DFT results

Calculations on wurtz-kesterite SnZnLi<sub>2</sub>S<sub>4</sub> with B1WC yield a computed width of the largest electronic gap close to E<sub>F</sub> of 3.379 eV and a computed energy gap between occupied and unoccupied states of 3.379 eV. As measured, SnZnLi2S4 (Pc) has a band gap of 2.87 eV (powder, diffuse reflectance).

Calculations on the neutral V<sub>P</sub> defect in filled skutterudite Ru<sub>4</sub>CeP<sub>12</sub> (34-atom cell, from the pure elements) with DFT (PBEsol) yield a formation enthalpy of 3.78 eV.

Calculations on PtBa<sub>2</sub>Si in Amm2 with mBEEF yield an electronic density of states near the Fermi level (within about 0.4 eV) of 0.551 states/eV per atom.

Calculations on Au<sub>2</sub>AgNa<sub>3</sub>C<sub>6</sub> in C2/m with HSEsol yield a computed energy band gap of 1.75 eV.